DFT results

hybrid DFT (HSE06) gives CO₄Sr₂ in Amm2 a calculated band gap of 3.72 eV. r2SCAN+rVV10 with independent particles and HSE06's gap gives Ag₃CsS₂ in C2/m an electronic permittivity by independent particles of 6.49, a spread of the onset of absorption between polarisations of 0.41 eV, a limiting solar efficiency of a film 500 nm thick of 30.9 % and an absorption coefficient at 589 nm of 5.80 per μm. optB86b-vdW predicts that Sb₂SnTe₄ in R-3m has a volume of 32.4 Å³ per atom. As measured, it has a volume of 31.94 Å³/atom (diffraction). DFT (r2SCAN) gives MgSiN2 in Pmc21 a formation energy of -1.30 eV per atom. r2SCAN+rVV10 with independent particles and r2SCAN+rVV10's gap, at long wavelengths predicts that BiCsHgSe₃ in Cmcm (gap: own, wavelength: 2000, thickness: 500) has a long-wave refractive index by independent particles of 3.07 and a long-wave birefringence by independent particles of 0.546. DFT (r2SCAN) predicts that TaNb2Ge in P42/mmc has a volume of 17.0 Å³ per atom. DFT (r2SCAN) gives FP₃Rb₂Th₂ in R-3m an electronic permittivity of 7.34, a lowest optical vibration at Γ of 44 cm⁻¹, a highest vibration at Γ, with the longitudinal shift of 305 cm⁻¹, a lowest polar vibration of 78 cm⁻¹ and a static birefringence of 1.70. r2SCAN+D4 predicts that BiSSbSe₂ in P3m1 has a calculated band gap of 0.88 eV. DFT (r2SCAN) gives LiP₄ in C2/m a formation energy of -0.22 eV per atom. r2SCAN+rVV10 predicts that AgTe₂ in P-3m1 has a spin polarisation of the current, negative for the minority spin of 0.0 %, a root-mean-square Fermi velocity of 10.19 10⁵ m/s, a lowest plasma frequency of any direction of 6.50 eV, a resistivity times mean free path of 11.1 10⁻¹⁶ Ω m², a resistivity times mean free path, along the best axis of 9.3 10⁻¹⁶ Ω m² and a resistivity times mean free path, along the worst axis of 12.2 10⁻¹⁶ Ω m². a calculation of effective masses (r2SCAN on HSE06's structure, without spin-orbit coupling) predicts that As₂GaLiO₇ in C2 has a mean hole mass of 3.93 mₑ, a density-of-states mass of the electrons of 0.39 mₑ, an electron mass in the lightest direction of 0.36 mₑ, an electron mass in the heaviest direction of 0.42 mₑ, an electrons' distance to the next band at their edge of 3.84 eV and a density-of-states mass of the holes of 5.30 mₑ. DFT-PBEsol predicts that CuSnY in P6₃mc has a phonon-limited resistivity at 300 K along the best direction of 16.97 μΩ cm, a ratio of the highest to the lowest resistivity by direction of 2.97, a phonon-limited resistivity at 77 K by Ziman's formula of 3.63 μΩ cm, a rise of the phonon-limited resistivity with temperature at 300 K of 0.36 % per K, a Drude lifetime of the electrons at 300 K of 48.7 fs and a plasma energy in PBEsol of 2.15 eV.